Calculated properties

Si2CN4 (space group Aea2, #41), under biaxial strain of -1% in the (001) plane by r2SCAN -> lattice parameter a 5.413 Å, lattice parameter b 13.79 Å, c-axis length 4.863 Å, crystallographic density Dx 2.273 g/cm^3, ⟨dNN⟩ 1.485 Å, shortest Si nearest-neighbour distance 1.680 Å; vs experiment: Si2CN4 (Aea2): a = 5.44, b = 13.58, c = 4.81 Å (powder, diffraction, on the paper's own axes)
InGaAl3P5 (space group Imm2), +0.5% biaxial strain in the (001) plane by r2SCAN -> lattice parameter a 3.947 Å, lattice parameter b 3.947 Å, c-axis length 27.67 Å, crystallographic density Dx 3.238 g/cm^3, ⟨dNN⟩ 2.395 Å, shortest P nearest-neighbour distance 2.374 Å
Ir2RuVO8 (space group Immm, #71) by r2SCAN -> lattice parameter a 6.185 Å, lattice parameter b 6.346 Å, c-axis length 6.365 Å, crystallographic density Dx 8.834 g/cm^3, ⟨dNN⟩ 1.939 Å
TiO2-II (space group Pbcn, #60), +2.4% strain applied along the [010] axis by r2SCAN -> lattice parameter a 4.504 Å, lattice parameter b 5.646 Å, c-axis length 4.871 Å, crystallographic density Dx 4.283 g/cm^3, ⟨dNN⟩ 1.867 Å, shortest Ti nearest-neighbour distance 1.867 Å; vs experiment: TiO2 (Pbcn): a = 4.531, b = 5.501, c = 4.906 Å (powder, on the paper's own axes); unstrained TiO2 (columbite TiO2-II, Pbcn): density 4.33 g/cm³
TaBiBa2O6 (space group R-3, #148), under 5 GPa by r2SCAN -> lattice parameter a 6.035 Å, c-axis length 14.50 Å, crystallographic density Dx 8.283 g/cm^3, ⟨dNN⟩ 2.155 Å, shortest Ta nearest-neighbour distance 1.982 Å, maximum distance from Ta to its first-shell neighbors 1.982 Å
NaCl-type LaAs by PBEsol -> lattice parameter a 6.110 Å, crystallographic density Dx 6.227 g/cm^3, ⟨dNN⟩ 3.055 Å, mean nearest-neighbour (NN) distance of arsenic for a coordination number of 6 3.055 Å; vs experiment: a = 6.151 Å (diffraction)
ordered Cd0.8Zn0.2S0.2Se0.8 (space group R3m, #160) by r2SCAN -> lattice parameter a 4.227 Å, c-axis length 52.11 Å, crystallographic density Dx 5.331 g/cm^3, ⟨dNN⟩ 2.560 Å
BaBO3 (space group P1, #1) by r2SCAN -> lattice parameter a 3.915 Å, lattice parameter b 5.409 Å, c-axis length 8.013 Å, crystallographic density Dx 4.142 g/cm^3, ⟨dNN⟩ 1.624 Å, shortest B nearest-neighbour distance 1.326 Å
Cu2CaS2 (space group P-3m1, #164) by HSE06 -> lattice parameter a 3.933 Å, c-axis length 6.520 Å, crystallographic density Dx 4.396 g/cm^3, ⟨dNN⟩ 2.484 Å, mean nearest-neighbour (NN) distance of sulfur for a coordination number of 4 2.402 Å; vs experiment: a = 3.94, c = 6.523 Å (single crystal, single-crystal X-ray diffraction)
PbCaBa2Te4 (space group P2/m, #10) by r2SCAN -> lattice parameter a 8.272 Å, lattice parameter b 4.782 Å, c-axis length 8.305 Å, crystallographic density Dx 5.532 g/cm^3, ⟨dNN⟩ 3.326 Å, ∠(a, c) of the conventional cell 109.4 °
MoMnTa8 (space group P-1, #2), under 10 GPa by r2SCAN -> lattice parameter a 5.334 Å, lattice parameter b 5.339 Å, c-axis length 6.275 Å, crystallographic density Dx 16.27 g/cm^3, ⟨dNN⟩ 2.682 Å, shortest Mn nearest-neighbour distance 2.679 Å
B3P2Sb (space group P3m1, #156), under biaxial strain of +0.75% in the (0001) plane by r2SCAN -> lattice parameter a 3.408 Å, c-axis length 8.307 Å, crystallographic density Dx 4.295 g/cm^3, ⟨dNN⟩ 1.998 Å, shortest Sb nearest-neighbour distance 2.159 Å, maximum distance from Sb to its first-shell neighbors 2.296 Å
B31 NiSi by r2SCAN -> lattice parameter a 5.122 Å, lattice parameter b 3.342 Å, c-axis length 5.559 Å, crystallographic density Dx 6.056 g/cm^3, ⟨dNN⟩ 2.263 Å, minimum distance from Ni to any other atom 2.263 Å; vs experiment: a = 5.15, b = 3.35, c = 5.6 Å (powder, X-ray diffraction, on the paper's own axes), density 5.86 g/cm³ (B31 (MnP type))
Sn3Ba2O8 (space group C2/m, #12), under biaxial strain of -0.75% in the (001) plane by HSE06 -> lattice parameter a 12.51 Å, lattice parameter b 6.434 Å, c-axis length 5.492 Å, crystallographic density Dx 6.056 g/cm^3, ⟨dNN⟩ 2.138 Å, shortest Sn nearest-neighbour distance 2.049 Å
Ge4Si (space group C2/m) by r2SCAN -> lattice parameter a 20.65 Å, lattice parameter b 3.976 Å, c-axis length 5.620 Å, crystallographic density Dx 4.766 g/cm^3, ⟨dNN⟩ 2.413 Å, ∠(a, c) of the conventional cell 105.8 °
PbCs2BrI3 (space group Immm, #71) by r2SCAN -> lattice parameter a 5.934 Å, lattice parameter b 6.259 Å, c-axis length 19.47 Å, crystallographic density Dx 4.287 g/cm^3, ⟨dNN⟩ 3.311 Å, shortest Br nearest-neighbour distance 2.967 Å
Zn2PdBa (space group R-3m, #166) by r2SCAN -> lattice parameter a 4.420 Å, c-axis length 17.11 Å, crystallographic density Dx 6.447 g/cm^3, ⟨dNN⟩ 2.767 Å, shortest Ba nearest-neighbour distance 3.298 Å, maximum distance from Ba to its first-shell neighbors 3.826 Å
ordered Mg0.75Zn0.25O (space group Pmmm, #47), under biaxial strain of -1.2% in the (001) plane by r2SCAN -> lattice parameter a 2.949 Å, lattice parameter b 4.163 Å, c-axis length 6.003 Å, crystallographic density Dx 4.559 g/cm^3, ⟨dNN⟩ 2.079 Å, shortest Mg nearest-neighbour distance 2.075 Å
Cd3Al3Sb3SO2 (space group Cm) by r2SCAN -> lattice parameter a 7.179 Å, lattice parameter b 12.46 Å, c-axis length 6.840 Å, crystallographic density Dx 4.897 g/cm^3, ⟨dNN⟩ 2.212 Å, ∠(a, c) of the conventional cell 110.1 °
TaWMo2S8 (space group P3m1), +1% biaxial strain in the (0001) plane by r²SCAN+D3(BJ) -> lattice parameter a 3.240 Å, c-axis length 24.53 Å, crystallographic density Dx 6.053 g/cm^3, ⟨dNN⟩ 2.425 Å, shortest S nearest-neighbour distance 2.417 Å, maximum distance from S to its first-shell neighbors 2.446 Å
Fe3Ge (space group Pm-3m) by r2SCAN -> lattice parameter a 3.666 Å, crystallographic density Dx 8.095 g/cm^3, ⟨dNN⟩ 2.592 Å, shortest Ge nearest-neighbour distance 2.592 Å, maximum distance from Ge to its first-shell neighbors 2.592 Å; vs experiment: a = 3.66 Å (cubic L1_2 (ε1))
Al3Cu3Ni2 (space group P-62m, #189) by r2SCAN -> lattice parameter a 6.517 Å, c-axis length 2.677 Å, crystallographic density Dx 6.560 g/cm^3, ⟨dNN⟩ 2.463 Å
MgLaNi2P2 (space group P-3m1) by r2SCAN -> lattice parameter a 3.973 Å, c-axis length 7.027 Å, crystallographic density Dx 5.921 g/cm^3, ⟨dNN⟩ 2.482 Å
MgHf2Rh (space group P4mm), at 6 GPa by r2SCAN -> lattice parameter a 3.173 Å, c-axis length 7.189 Å, crystallographic density Dx 11.11 g/cm^3, ⟨dNN⟩ 2.786 Å, mean first-shell distance at the Hf site 3.072 Å
GaHgBr4 (space group P-1, #2), under 6 GPa by r²SCAN+D3(BJ) -> lattice parameter a 6.275 Å, lattice parameter b 6.206 Å, c-axis length 9.237 Å, crystallographic density Dx 6.490 g/cm^3, ⟨dNN⟩ 2.343 Å, shortest Hg nearest-neighbour distance 2.534 Å
ordered Sr0.5Ca0.5F2 (space group P4/mmm, #123) by r2SCAN -> lattice parameter a 3.970 Å, c-axis length 5.654 Å, crystallographic density Dx 3.796 g/cm^3, ⟨dNN⟩ 2.411 Å
Mo4W3Nb2 (space group P-3m1, #164), under biaxial strain of +0.5% in the (0001) plane by r2SCAN -> lattice parameter a 4.514 Å, c-axis length 8.289 Å, crystallographic density Dx 12.73 g/cm^3, ⟨dNN⟩ 2.732 Å, shortest W nearest-neighbour distance 2.725 Å, maximum distance from W to its first-shell neighbors 3.191 Å
GaFeMn2 (space group P4/mmm, #123) by PBEsol -> lattice parameter a 3.816 Å, c-axis length 3.181 Å, crystallographic density Dx 8.437 g/cm^3, ⟨dNN⟩ 2.484 Å
Al2Fe2La2C (space group C2/m, #12), under biaxial strain of +1.6% in the (001) plane by r2SCAN -> lattice parameter a 11.52 Å, lattice parameter b 4.239 Å, c-axis length 7.438 Å, crystallographic density Dx 5.538 g/cm^3, ⟨dNN⟩ 2.234 Å, shortest Al nearest-neighbour distance 2.394 Å
TaK3SeTe3 (space group R3m, #160) by HSE06 -> lattice parameter a 12.30 Å, c-axis length 7.094 Å, crystallographic density Dx 4.071 g/cm^3, ⟨dNN⟩ 2.809 Å, shortest K nearest-neighbour distance 3.284 Å, maximum distance from K to its first-shell neighbors 3.683 Å
In3As2 (space group R-3m) by r2SCAN -> lattice parameter a 4.054 Å, c-axis length 25.62 Å, crystallographic density Dx 6.753 g/cm^3, ⟨dNN⟩ 2.804 Å
TiCs2F4Cl2 (space group C2/m, #12), under biaxial strain of +0.8% in the (001) plane by PBEsol -> lattice parameter a 11.34 Å, lattice parameter b 6.907 Å, c-axis length 7.122 Å, crystallographic density Dx 3.195 g/cm^3, ⟨dNN⟩ 2.248 Å, shortest F nearest-neighbour distance 1.854 Å